DFT results

| crystal | symmetry | case | functional | remark | result | measured |
|---|---|---|---|---|---|---|
| CrSb2 | Pnnm | - | DFT-LDA | not the ground state | theoretical band gap 0.00 eV | band gap = 0.1 eV (single crystal, activated resistivity) |
| Ta2WCN2 | Pm | uniaxial strain ε = +1.2% along [001] | GGA-PBEsol | - | volume 11.2 Å³ per atom | - |
| Zn6SSe5 | P3m1 | - | GGA-PBEsol | - | density 5.180 g/cm³; mean distance to the nearest neighbour 2.409 Å; lattice constant a 3.948 Å; lattice constant c 19.46 Å; mean distance from the Zn site to its 4 nearest neighbours 2.423 Å | - |
| InGaSSe | P3m1 | ε_biax = -3% in the (0001) plane | PBE+D3(BJ) | - | hole mass (harmonic mean over directions) 0.417 m_e; energy relative to the unstrained cell 15.77 meV/atom; mean in-plane stress, positive in tension -3.361 GPa | - |
| BaHfO2 | R3m | - | MACE-MPA-0 (machine-learned potential) | without LO-TO splitting | highest zone-center phonon frequency 570 cm⁻¹ | - |
| ZrIr2 | Fd-3m | - | WC | - | density of states within about 0.2 eV of the Fermi level 0.965 states/eV per atom | - |
| ordered AlAs0.5Sb0.5 | R3m | (11-20) biaxial strain, ε∥ = +2%, ε⊥ = 0 | PET-OMAD-S (machine-learned potential) | without LO-TO splitting | highest zone-center phonon frequency 330 cm⁻¹ | - |
| ScTaO4 | P-1 | - | GGA-PBEsol | - | bulk modulus 188 GPa | - |
| YCl | - | two-dimensional (2D) nanosheet, strained +2.4% along both in-plane axes | GGA-PBE | - | work function 4.68 eV | - |
| ordered Mg0.5Zn0.5O | P3m1 | (0001) biaxial strain, ε∥ = +3%, ε⊥ = 0 | PET-OMat-S (machine-learned potential) | - | energy relative to the unstrained cell 18.53 meV/atom; mean in-plane stress, positive in tension 7.514 GPa | - |
| FePtNi2 | P-3m1 | - | EAM (force field) | - | lowest optical phonon at the zone centre (negative if imaginary) 72.65 cm⁻¹ | - |
| CuMnS2 | R-3m | - | GGA-PBE | not the ground state | density of states within about 0.2 eV of the Fermi level 0.284 states/eV per atom; mean Fermi velocity 5.907 10⁵ m/s; spin polarisation near the Fermi level 95.74 %; largest spin moment on one atom 3.864 μB | - |
| SrSc2ZrO6 | P4/mmm | - | GGA-PBEsol | - | theoretical smallest direct gap 1.404 eV | - |
| AlCu2InO4 | P-3m1 | ε_biax = -2.4% in the (0001) plane | PBE+D3 | - | theoretical band gap 0.69 eV | - |
| AgCrO2 | C2/m | - | MACE-MPA-0 (machine-learned potential) | doubtful | volume 12.7 Å³ per atom | AgCrO2 (R-3m): volume = 11.90 Å³/atom (diffraction) |
| ordered W0.5Mo1.5N | Imm2 | ε_biax = +3% in the (001) plane | GGA-PBEsol | - | density of states within about 0.2 eV of the Fermi level 0.642 states/eV per atom; energy relative to the unstrained cell 24.58 meV/atom; mean in-plane stress, positive in tension 11.00 GPa | - |
| ordered Ge0.5Si0.5O2 | C2 | ε_biax = +0.75% in the (001) plane | HSE06@PBE | - | theoretical band gap 6.07 eV | - |
| B2NP | P3m1 | - | GGA-PBE | - | elastic constant C13 48.69 GPa; elastic constant C33 629.5 GPa; elastic constant C44 163.0 GPa | - |
| B2 MgAg | Pm-3m | - | DFT-LDA | doubtful: it includes the strain energy of another functional's geometry | energy relative to the P3m1 structure -199.2 meV/atom | - |
| RuRh | P2/m | ε_biax = +2.25% in the (010) plane | DFT-LDA | doubtful: it includes the strain energy of another functional's geometry | energy relative to the unstrained cell 67.79 meV/atom | - |
| TaWCN | Pmm2 | (001) biaxial strain, ε∥ = +2%, ε⊥ = 0 | TPSS | - | density of states within about 0.2 eV of the Fermi level 0.072 states/eV per atom | - |
| InAlO3 | R32 | - | MACE-MPA-0+D3(BJ) (machine-learned potential) | - | volume 10.7 Å³ per atom | - |
| FeCoB | Ima2 | ε_biax = +1.5% in the (001) plane | MACE-MPA-0 (machine-learned potential) | - | volume 9.0 Å³ per atom | - |
| Si2As2O | Cmc21 | -1.5% biaxial strain in the (100) plane | GGA-PBEsol | - | hole mass (harmonic mean over directions) 0.554 m_e; energy relative to the unstrained cell 1.663 meV/atom; mean in-plane stress, positive in tension -0.831 GPa | - |